Simulation summary

| compound | symmetry | system | experimental value | method | remark | result |
|---|---|---|---|---|---|---|
| one-dimensional long-period superstructure PdCu3 | P4/mmm | at a pressure of 4.5 GPa | - | vdW-DF-C09 | - | DOS near EF (about ±0.4 eV) 0.281 states/eV per atom |
| YNi4B | P6/mmm | - | - | rev-vdW-DF2 | - | DOS near EF (about ±0.4 eV) 0.575 states/eV per atom |
| ilmenite-type manganese metastannate | R-3 | at a pressure of 12 GPa | MnSnO3 (R-3) at ambient pressure: volume 12.02 Å³/atom (diffraction) | PBEsol | - | atomic volume 11.2 Å³ per atom |
| AuCu3-type ScIn3 | - | - | - | PBE | - | frequency of the lowest Γ-point optical mode (negative values denote imaginary frequencies) 84.41 cm^-1 |
| VNbS4 | Cmmm | at a pressure of 4 GPa | - | PBEsol | - | DOS near EF (about ±0.2 eV) 0.625 states/eV per atom |
| ordered Cd0.5Zn0.5Se | P-4m2 | - | - | PBE | - | incompressibility 55 GPa |
| PbMgSeTe | P3m1 | at a pressure of 4.5 GPa | - | revTPSS | - | atomic volume 30.9 Å³ per atom |
| BiPd | P6_3/mmc | - | - | revPBE | doubtful: it includes the strain energy of another functional's geometry | formation energy -0.29 eV atom⁻¹ |